Simulation summary

| Compound | Symmetry | System | Theory | Remark | Cell volume per atom [Å³/atom] | lab value |
|---|---|---|---|---|---|---|
| cubic potassium bismuthide | - | at 1 GPa | DFT-PBEsol | - | 37 | K3Bi (P63/mmc) at ambient pressure: volume 45.17 Å³/atom (diffraction) |
| Al3Cu2 | P-3m1, #164 | +1% biaxial strain in the (0001) plane | EAM (force field) | - | 14 | - |
| CLa2 | R-3m, #166 | - | PET-OMAD-S (machine-learned potential) | doubtful: it relaxed to a cell whose proportions differ from the given one's by over 8% | 26 | - |
| B1 hafnium mononitride | - | +0.8% uniaxial strain along [110] | DFT-r2SCAN | - | 12 | unstrained HfN (Fm-3m): volume 11.53 Å³/atom (diffraction) |
| LuTl3 | Pm-3m, #221 | - | PW91 | - | 27 | volume 25.18 Å³/atom (diffraction) |
| cubic rubidium selenide | - | -2.25% biaxial strain in the (001) plane | DFT-r2SCAN | - | 42 | unstrained Rb2Se (Fm-3m): volume 42.97 Å³/atom (diffraction) |
| rocksalt barium telluride | Fm-3m, #225 | at 3 GPa | PBE+D4 | - | 39 | BaTe (Fm-3m) at ambient pressure: volume 42.62 Å³/atom (diffraction) |
| rocksalt calcium sulphide | Fm-3m, #225 | - | DFT-PBE | - | 23 | volume 23.03 Å³/atom (diffraction) |